DFT results

PET-OMAD-S+D3(BJ) (machine-learned potential) gives Mg3ICl5 in #157 a mean atomic volume of 23.3 Å³/atom.
GFN1-xTB (tight binding) gives SiGe in #8 a mean atomic volume of 23.1 Å³/atom.
PBE gives Sn7C in P-43m a theoretical energy band gap of 0.00 eV.
PBEsol predicts that neutral H_i in magnesium (Mg) in #225 (36-atom supercell) has a largest displacement magnitude among host-lattice atoms of 0.044 Å.
PBEsol gives a neutral O vacancy in rhombohedral BiAlO3 in R3c (40-atom cell, from the pure elements) a defect formation energy of 4.99 eV.
MACE-MPA-0 (machine-learned potential) predicts that chalcopyrite copper aluminum disulfide in #122 has a mean atomic volume of 18.8 Å³/atom. As measured, it has a volume of 18.57 Å³/atom (diffraction).
PBE0@PBE gives the (110) MgCdTe2 surface in #122 (6.9 Å thin film) an electron affinity of 3.02 eV.
PBE gives Zn substituting for Al in GaAlP2 in P-4m2 (1 in 8) a length of lattice vector a of 3.891 Å, a lattice constant c of 5.501 Å, a mean distance between the dopant and its 4 nearest neighbours of 2.374 Å and a relative change in mean atomic volume of -0.187 %.
r²SCAN gives the (100) In3GaTe4 surface in #121 (4.1 Å thin film) an ionisation energy of 4.92 eV.
MACE-MPA-0 (machine-learned potential) gives Cd_Zn in Ta2ZnS4 in #164 (1 of 4 replaced) (remark: doubtful: it includes the strain energy of another functional's geometry) a substitution energy E_sub of 0.52 eV.
r²SCAN gives the (100) D022 VNi3 surface (7.1 Å thin film) a density of states within about 0.2 eV of the Fermi energy of 1.154 states/eV per atom.
r²SCAN gives the (010) surface of orthorhombic NiGe in Pnma (6.9 Å film) a density of states within about 0.2 eV of the Fermi energy of 0.469 states/eV per atom.